{"compound": "ordered ZnCl1.5Br0.5", "space_group": "Pmm2, #25", "method": "TPSSh", "calculated band gap Eg [eV]": 4.14}
{"compound": "Cu3Au-type Mn3Ge", "method": "LDA", "magnetic moment [μ_B/atom]": 1.74, "experimental value": "Mn3Ge (D0_22, I4/mmm): saturation moment per atom = 0.23 μB (298 K, composition Mn3.4Ge)"}
{"compound": "Zn3MgSe3Te", "space_group": "Amm2, #38", "method": "r2SCAN", "remark": "without LO-TO splitting", "highest Γ-point phonon frequency [cm-1]": 286}
{"compound": "HfSi2", "space_group": "P6222, #180", "method": "PET-MAD-S 1.6 (machine-learned potential)", "minimum optical phonon frequency ω_min at the Γ point (imaginary modes negative) [cm-1]": 104.4}
{"compound": "CsAgAsCl6", "space_group": "C2", "system": "-0.5% uniaxial strain along [001]", "method": "PBEsol", "strain energy [meV/atom]": 0.004, "uniaxial stress (tension positive) [GPa]": -0.044}
{"compound": "NiCa2P", "space_group": "Amm2, #38", "method": "PBEsol+DMFT", "max. long-lived d moment (PM state) [μB]": 0.051, "largest equal-time local magnetic moment of any d shell [μB]": 0.882, "quasiparticle mass enhancement factor m*/mb": 1.062}
{"compound": "1T-VSe2", "system": "+2% [0001] uniaxial strain, lateral dimensions fixed", "method": "r2SCAN+D3(BJ)", "D(E) averaged from about 0.2 eV below to about 0.2 eV above EF [states/eV per atom]": 0.515, "Fermi-surface average of vF [10⁵ m/s]": 1.752, "spin polarisation near the Fermi level [%]": 84.37, "largest local spin magnetic moment μ_spin [μB]": 1.308, "strain energy [meV/atom]": 0.952, "uniaxial stress (tension positive) [GPa]": 0.711}
{"compound": "SnZnS2", "space_group": "Pmc21, #26", "method": "rVV10", "density ρ [g/cm3]": 3.971, "avg. NN distance rNN [angstrom]": 2.393, "a-axis length [angstrom]": 3.950, "unit-cell edge length b [angstrom]": 4.424, "cell length c [angstrom]": 11.88, "average of the 3 shortest interatomic distances from the Zn site [angstrom]": 2.303}
{"compound": "ordered Ti0.2Hf0.8", "space_group": "R-3m, #166", "method": "PBEsol", "remark": "without LO-TO splitting", "highest Γ-point phonon frequency [cm-1]": 159}
{"compound": "AlGa2InAs4", "space_group": "I-42m, #121", "method": "PET-OMAD-S (machine-learned potential)", "remark": "without LO-TO splitting", "highest Γ-point phonon frequency [cm-1]": 354}
{"compound": "NbAlO4", "space_group": "P2/c, #13", "method": "ωB97X", "calculated Eg (direct) [eV]": 10.02}
{"compound": "AlMn2B2 MAB phase", "system": "ε_[100] = +1%, uniaxial", "method": "r2SCAN", "first-shell Mn bond distance (max.) [angstrom]": 2.152, "mean transverse normal strain [%]": -0.330}
{"compound": "Cu5AgAl2", "space_group": "P4/mmm, #123", "method": "PBEsol", "enthalpy of formation [eV/atom]": -0.14}
{"compound": "ScMgGe2", "space_group": "P4/mmm, #123", "method": "HSE06", "enthalpy of formation [eV/atom]": -0.43}
{"compound": "PtZrS3Te", "space_group": "P3m1, #156", "system": "under biaxial strain of -1% in the (0001) plane", "method": "r2SCAN+D3(BJ)", "remark": "without LO-TO splitting", "highest Γ-point phonon frequency [cm-1]": 338}
{"compound": "In2Sc3P5", "space_group": "C2/m", "method": "SOGGA", "D(E) averaged from about 0.4 eV below to about 0.4 eV above EF [states/eV per atom]": 0.249}
{"compound": "Ge3Sn3S2Se4", "space_group": "P-3m1", "method": "PBEsol", "Hill shear modulus [GPa]": 36.17, "Young's modulus (Voigt–Reuss–Hill average) [GPa]": 90.61, "elastic stiffness constant C11 [GPa]": 102.7, "elastic stiffness constant C12 [GPa]": 26.09, "elastic stiffness constant C13 [GPa]": 50.00, "elastic stiffness constant C33 [GPa]": 93.23}
{"compound": "Ga4In3P6As", "space_group": "R3m, #160", "method": "r2SCAN", "minimum optical phonon frequency ω_min at the Γ point (imaginary modes negative) [cm-1]": 35.82}
{"compound": "half-Heusler IrTiSb", "method": "DD-RSH-CAM", "calculated band gap Eg [eV]": 1.57, "experimental value": "optical gap = 2.4 eV (diffuse reflectance)"}
{"compound": "In7N3As3Sb", "space_group": "Imm2, #44", "method": "PBEsol", "remark": "without LO-TO splitting", "highest Γ-point phonon frequency [cm-1]": 478}
{"compound": "ScTiCu4GeAl", "space_group": "P4/mmm, #123", "method": "PET-OMAD-S (machine-learned potential)", "enthalpy of formation [eV/atom]": -0.33}
{"compound": "Pb2Au2LiNaTe4", "space_group": "P2, #3", "method": "PET-MAD-S 1.6 (machine-learned potential)", "V/N [Å^3/atom]": 31.0}
{"compound": "K3LaBr6", "space_group": "C2/m", "method": "LDA", "calculated band gap Eg [eV]": 3.92}
{"compound": "Ga5IrTi", "space_group": "P4/mmm, #123", "method": "HSE06", "V/N [Å^3/atom]": 16.2}